| compound | space group | case | observed | method | remark | result |
|---|---|---|---|---|---|---|
| TaNi₅PoSe | Cmcm | - | - | r2SCAN+rVV10 | - | net spin moment 0.00 μB per atom |
| LiRuZnSb | F4̄3m | - | - | r2SCAN+rVV10 | - | average volume per atom 15.1 Å³ per atom |
| Mg₃₀HgZnSe₃₁ | Pm | - | - | r2SCAN+rVV10 | - | average volume per atom 20.5 Å³ per atom |
| SrIrO₃ | Pnma | - | - | r2SCAN meta-GGA | the magnetic order is undecided | largest site-resolved magnetic moment 0.14 μB; saturation magnetization 0.00 T; unsigned degree of spin polarisation at E_F 0.00 %; min(E_non-FM) − E_FM -3 meV per magnetic atom |
| ordered Mg₀.₇₅Zn₀.₂₅O | Cm | - | - | r2SCAN meta-GGA | - | shear modulus μ 116 GPa; E-modulus 284 GPa |
| CuPt3O4 | Pmmm | - | - | r2SCAN meta-GGA | - | formation energy per atom -0.52 eV atom⁻¹ |
| MgZrAs₂ | P6₃mc | - | - | r2SCAN meta-GGA | - | average volume per atom 20.8 Å³ per atom |
| Ba₂O(O₂) | C2/m | - | - | r2SCAN+rVV10 | - | average volume per atom 18.2 Å³ per atom |
| CsPt₃In₅Ga | R3̄m | - | - | r2SCAN+rVV10 | - | net spin moment 0.00 μB per atom |
| V2O(BO3) | Pnma | - | - | r2SCAN meta-GGA | - | shear modulus μ 63 GPa; E-modulus 168 GPa |
| B₅C₆N₅ | P6̄m2 | - | - | r2SCAN+rVV10 | - | formation energy per atom -0.88 eV atom⁻¹ |
| (110) Th₃Ni₃Sb₄ surface | I4̄3d | another termination, nonmagnetic calculation | - | r2SCAN meta-GGA | may be polar | surface energy per unit area 1.47 J/m^2 |
| Pt₃Ga₂Si₄ | C2/m | - | - | r2SCAN meta-GGA | - | shear modulus μ 35 GPa; E-modulus 98 GPa |
| Ta₂NiS₆ | Cc | - | - | r2SCAN+rVV10 | - | formation energy per atom -0.96 eV atom⁻¹ |
| Ra₂Ni₉B₆ | R3̄c | - | - | r2SCAN meta-GGA | - | average volume per atom 12.4 Å³ per atom |
| Sc₇InGa₂S₁₂ | P1̄ | - | - | r2SCAN+rVV10 | - | formation energy per atom -1.80 eV atom⁻¹ |
| In₄GeS₃ | I4/mmm | neutral point defect V_S | - | r2SCAN meta-GGA | - | net moment change per monovacancy (ΔM_vac) 0.00 μB |
| CuAlS₂ | Pna2₁ | - | CuAlS2 (I-42d): bulk modulus 99 GPa (300 K, X-ray diffraction under pressure) | r2SCAN+rVV10 | - | compression modulus 90 GPa |
| Cs₂La₆Au₃Te₁₂ | Cmcm | - | - | r2SCAN meta-GGA | - | shear modulus μ 12 GPa; E-modulus 31 GPa |
| Os₅Pd₂ | R3̄m | - | - | r2SCAN meta-GGA | - | formation energy per atom 0.07 eV atom⁻¹ |
| PrNbRu₂ | P4/mmm | - | - | r2SCAN meta-GGA | - | D_calc 9.67 g/cm3; DOS at E_F 0.70 per eV per atom |
| Cs₂PbSnBr₂Cl₄ | P2₁/m | - | - | r2SCAN+rVV10 | - | net spin moment 0.00 μB per atom |
| Ba₄Sb₂O | Pcca | - | - | r2SCAN meta-GGA | - | formation energy per atom -1.71 eV atom⁻¹ |
| Li₃Ag₂AuGa₄Al₂O₁₂ | C2/m | - | - | r2SCAN meta-GGA | - | formation energy per atom -2.04 eV atom⁻¹ |